Simulation summary

PBEsol+U+V gives Fe2VO5 in C2/c (element: Fe) a mean U_LR of 6.94 eV, an average intersite interaction V with the ligands from linear-response theory of 1.14 eV and a d-projected weight at the valence-band maximum (VBM) within PBEsol+U+V of 17 %. r2SCAN meta-GGA predicts that MnVO3 in P-1 has a density of 4.91 g cm⁻³. PBEsol+DMFT at 600 K with a fixed double counting gives KNi2Te2 in I4/mmm (double counting: fixed, kelvin: 600) a smaller of the magnetic-ion shares of the valence and conduction band edge states in DMFT, taken as 0 when no gap exists or a wide band sets it of 0.0 %. GGA-PBE gives Sr2SiSe4 in P21/m a density of 4.30 g cm⁻³, a formation energy with respect to competing phases of 5 meV per atom and an atomization energy per atom of 4.00 eV atom⁻¹. r2SCAN+U predicts that CuFeF6 in P21/c has a volume per atom of 11 A^3/atom. r2SCAN meta-GGA predicts that Fe3IrSb8 in P2/m has a formation enthalpy of 0.0 eV atom⁻¹. r2SCAN meta-GGA gives BeCN2 in Cmc21 a formation enthalpy of -0.6 eV atom⁻¹. r2SCAN+rVV10 gives Rb7Ca2Y7Se16 in R3m a weight loss as selenium in the first decomposition step of 43.1 %. HSE06 hybrid DFT predicts that GeO2 in I41/amd has a calculated lowest direct bandgap of 5.22 eV, a density of 5.62 g cm⁻³ and a formation energy with respect to competing phases of 66 meV per atom. In experiments on GeO2 (phase not stated), the density is 4.228 g/cm³ (given as specific gravity). In experiments on GeO2 (rutile, P42/mnm), the band gap is 4.68 eV (10 K, optical absorption). r2SCAN meta-GGA gives Li5N2 in I41/amd a density of 1.34 g cm⁻³, a formation energy with respect to competing phases of 198 meV per atom, an atomization energy per atom of 2.73 eV atom⁻¹ and a density of states at the Fermi level of 0.29 per eV per atom. r2SCAN meta-GGA gives ZrCu2Be3 in P6/mmm a volume per atom of 12 A^3/atom. r2SCAN meta-GGA gives K5IO6 in C2/m a volume per atom of 17 A^3/atom. r2SCAN meta-GGA gives LiGaO2 in Pna21 a B_0 of 95 GPa. r2SCAN meta-GGA predicts that SiP2 in P-42m has a formation enthalpy of 0.0 eV atom⁻¹. r2SCAN meta-GGA predicts that Ir5Si3 in Cmcm has a density of 15.46 g cm⁻³, a formation energy with respect to competing phases of 286 meV per atom, an atomization energy per atom of 6.55 eV atom⁻¹ and a density of states at the Fermi level of 0.60 per eV per atom. GGA-PBE predicts that GdMoO4 in P2/c has a density of 6.91 g cm⁻³, a formation energy with respect to competing phases of 52 meV per atom, an atomization energy per atom of 6.37 eV atom⁻¹ and a density of states at the Fermi level of 0.44 per eV per atom. HSE06 hybrid DFT gives TlLuO2 in R-3m a formation enthalpy of -2.4 eV atom⁻¹. r2SCAN+rVV10 predicts that RbAg2NbS4 in P1 has a density of 3.96 g cm⁻³ and an atomization energy per atom of 4.11 eV atom⁻¹. r2SCAN meta-GGA predicts that NaScO2 in P63/mmc has a density of 3.60 g cm⁻³ and an atomization energy per atom of 5.59 eV atom⁻¹. r2SCAN meta-GGA predicts that CsHgOBr in Cmcm has a r2SCAN high-frequency relative permittivity of 3.51. r2SCAN meta-GGA gives Li4MgIrO6 in C2 a formation enthalpy of -1.9 eV atom⁻¹. HSE06 hybrid DFT predicts that LiAsF6 in R-3 has a formation enthalpy of -2.5 eV atom⁻¹. r2SCAN meta-GGA predicts that Sr2EuSnS4 in P2/m has a formation enthalpy of -1.9 eV atom⁻¹. HSE06, on r2SCAN's cells predicts that NaClO2 in C2/c has a HSE06 bandgap pressure coefficient dE_g/dP of -51.4 meV per GPa and a V(dE_g/dV) from HSE06 of 1.27 eV. r2SCAN meta-GGA predicts that Na2CaPbO4 in C2/m has a density of 5.54 g cm⁻³, a formation energy with respect to competing phases of 19 meV per atom and an atomization energy per atom of 4.21 eV atom⁻¹. r2SCAN meta-GGA gives EuSiF6 in R-3 a density of 4.48 g cm⁻³, a formation energy with respect to competing phases of 35 meV per atom and an atomization energy per atom of 5.23 eV atom⁻¹. r2SCAN meta-GGA predicts that Zr3Co5B2 in P4/mbm (remark: the magnetic order is undecided) has a maximum local magnetic moment of 0.96 μB, a J_s of 0.29 T, an absolute DOS spin polarization at E_F of 81 % and an energetic preference for ferromagnetism over the lowest-lying alternative ordering of 1.4 meV per magnetic atom. GGA-PBE gives MgCoGa2 in P21/c a magnetization M of 0.0 Bohr magnetons per atom. r2SCAN+U gives Li2FeO3 in C2 a volume per atom of 9 A^3/atom. r2SCAN+rVV10 gives SrCaMn4N4 in P-3m1 a formation enthalpy of -0.7 eV atom⁻¹. r2SCAN+rVV10 gives baddeleyite-type ScOF a formation enthalpy of -4.1 eV atom⁻¹. r2SCAN+rVV10 predicts that NbMo3Mn3 in P-6m2 has a volume per atom of 14 A^3/atom.